TlTaS3 (P63mc) by r²SCAN => ΔHf -0.90 eV per atom
KZn₄Sb₃ (P6̄m2, hexagonal) by GGA-PBE => net magnetization 0.00 μ_B/atom
Tm₂MgS₄ (Fd3̄m, cubic) by GGA-PBE => elastic shear modulus 26 GPa, Young's modulus E 69 GPa
silver monoiodide (P4₂/ncm, tetragonal) by HSE => calculated E_gap 3.11 eV; vs experiment: AgI (phase not stated): band gap = 2.8 eV (direct)
Li₉Al (R3̄m, rhombohedral) by GGA-PBE => ΔHf -0.04 eV per atom
LiTlCoS₂ (Cccm, orthorhombic) by r²SCAN => crystallographic density Dx 5.38 g/cm³, energy relative to competing phases 28 meV/atom, cohesive energy 3.62 eV per atom
NaCoF₃ (R3c, rhombohedral) by r²SCAN+U => atomic volume 12.1 A^3/atom; vs experiment: NaCoF3 (Pnma): volume = 11.83 Å³/atom (293 K, diffraction)
LaMoO4 (I41/a) by r²SCAN (remark: the magnetic order is undecided) => largest atomic magnetic moment 0.43 Bohr magnetons, spontaneous magnetization 0.14 T, lowest energy among non-FM spin configurations, referenced to FM 0.0 meV per magnetic atom